formula, symmetry, case, theory, result, observed
tetragonal CsInCl3, I4/m, -, revPBE+D3, a-axis length 17.195 Å; c-axis lattice parameter 11.171 Å, -
orthorhombic perovskite NdScO3, -, -, r2SCAN, C33 294 GPa; C44 89.9 GPa; C66 107 GPa, -
anduoite (RuAs2), -, -, PBE+D3, a-axis length 5.436 Å; cell parameter along the b axis 6.181 Å; c-axis lattice parameter 2.967 Å, "a = 5.428, b = 6.183, c = 2.969 Å (diffraction, on the paper's own axes)"
rhombohedral PtTe, R-3m, -, r2SCANh, atomic volume 23 Å³ per atom, volume 22.65 Å³/atom (diffraction)
pyrochlore Y2Ti2O7, -, -, revPBE+D3, B_0 190 GPa, bulk modulus 204 GPa (high-pressure X-ray diffraction)
lanthanum orthoferrite (LaFeO3), -, geometry: r2SCAN+U, G0W0@r2SCAN with spin-orbit coupling, theoretical energy band gap 2.8 eV, -
red bronze KMo3O9, -, geometry: r2SCAN+U, CAM-B3LYP, theoretical energy band gap 3.5 eV, -
NbFeSb, F-43m, -, r2SCAN, a-axis length 5.925 Å, "a = 5.949 Å (polycrystal, 95.1% dense, X-ray diffraction)"
chalcopyrite ZnGeAs2, -, -, r2SCAN, heat of formation -0.2 eV/atom, formation enthalpy -73.2 kJ/mol
perovskite CsCaCl3, -, -, LAK, heat of formation -2.7 eV/atom, -
stannite-type Cu2ZnGeSe4, -, r²SCAN-relaxed geometry, LAK, theoretical energy band gap 0.3 eV, Cu2ZnGeSe4 (tetragonal): band gap 1.63 eV
cubic perovskite TlMnCl3, Pm-3m, -, rev-vdW-DF2, atomic volume 25 Å³ per atom, -